First-principles data

1. Hg2CdZnS4 in P2: r2SCAN volume per atom 24.1 A^3/atom
2. Ta11W5Sn in P4/nmm, no spin: r²SCAN+rVV10 theoretical energy band gap 0.00 eV
3. orthorhombic PtSnTe in Pbca: r2SCAN bulk elastic modulus 101 GPa
4. rhombohedral ZnAlSbTe (11-20) in R3m: r²SCAN+rVV10 ionisation energy 5.24 eV
5. orthorhombic V2O5 in Pmmn: r2SCAN density 3.39 g/cm3, E_hull (compound itself excluded from the hull) 12 meV atom⁻¹, cohesive energy per atom 5.83 eV per atom [experiment: density = 3.36 g/cm³ (orthorhombic), cohesive energy = 5.6292 eV per atom (0 K)]
6. CuHgBe2AlTe5 in C222, interstitial H: r²SCAN, against HSE06's band edges donor transition level below the conduction band minimum 1.31 eV, acceptor transition level relative to the valence band maximum 0.50 eV, depth of the defect's deepest level from the nearer band edge 0.50 eV, formation energy of H_i⁺ at the VBM relative to H2 gas 1.26 eV
7. C14 ScFe2 in P63/mmc: r2SCAN volume per atom 14.6 A^3/atom [experiment: ScFe2 (Fd-3m): volume = 14.53 Å³/atom (diffraction)]
8. Ca8PbSn3O16 in P2/m: r2SCAN magnetic moment 0.00 μ_B/atom
9. orthorhombic ordered Mg0.25Cd0.75S in Cmcm: r²SCAN+rVV10 magnetic moment 0.00 μ_B/atom
10. tetragonal ordered BeTe0.25Se0.75 in I-42m, arsenic incorporated on the selenium sublattice (As_Se): the study of a defect (r²SCAN, against HSE06's band edges, with one trapped carrier's self-interaction removed) defect formation energy for a midgap Fermi level, minimized over the allowed atomic chemical potentials 0.34 eV
11. monoclinic NiPd3Si4 in P2_1/m: r2SCAN density 7.24 g/cm3, E_hull (compound itself excluded from the hull) 29 meV atom⁻¹, cohesive energy per atom 4.94 eV per atom, DOS at the Fermi level 0.26 per eV per atom
12. spinel Ni2GeO4, start: r²SCAN: spin-polarised G0W0 from r²SCAN (with r²SCAN+U's spin-orbit coupling added) spin–orbit-corrected G₀W₀(r²SCAN) bandgap 3.66 eV, CBM spin splitting (G0W0+SOC, r²SCAN starting point) 0.00 eV, r2SCAN+G0W0+SOC separation between the conduction band edge and the lowest unoccupied d state 0.87 eV
13. cubic Na3As in Fm-3m: r²SCAN+rVV10 shear modulus 16 GPa, Young's modulus 41 GPa
14. monoclinic Sr9Bi2Te6 in P2_1/c: r²SCAN+rVV10 shear modulus 19 GPa, Young's modulus 47 GPa
15. monoclinic Rb3Cu3W2S7 in P2_1, neutral copper vacancy defect (Vac_Cu): r2SCAN change in net magnetic moment per vacancy 0.86 Bohr magnetons
16. monoclinic Sr4YBi2AlO12 in P2_1/c: r²SCAN+rVV10 volume per atom 13.6 A^3/atom